[DFT-r2SCAN] AgTi₂ (space group I4/mmm), (001)-oriented surface: vacuum work function = 4.1 eV
[DFT-HSE06] wurtzite zinc telluride (space group P6₃mc): calculated Eg = 2.4 eV [experiment: ZnTe (P63mc): band gap 2.3 eV (nanostructure, micro-photoluminescence of single nanowires at room temperature)]
[DFT-r2SCAN] AlPdLu (space group P6̄2m): ΔEf = -0.9 eV per atom
[DFT-PBEsol] Nb3Ge2 (space group P4/mbm): mass density = 8.59 g/cm3, energy above the lowest-energy combination of other phases = 43 meV per atom, N(EF) = 0.68 per eV per atom
[DFT-r2SCAN] InPdGd (space group P6̄2m): degree of elongation of the equilibrium particle shape = 1, flatness of the Wulff polyhedron = 1.06, area-averaged γ of the equilibrium crystal shape (ECS) = 1.15 J/m², formation energy of a 5-nanometer particle = -0.660 eV per atom, particle sphericity from the Wulff construction = 0.96
[DD-r2SCANH with spin-orbit coupling] GaBa₂HP₄O₁₄ (space group P1̄): calculated Eg = 9.6 eV
[DFT-r2SCAN] DyPd7Au4 (space group P4/mmm): bulk modulus B0 = 157 GPa
[DFT-r2SCAN] Nd₅SiTe₅ (space group C2/m): ΔEf = -1.6 eV per atom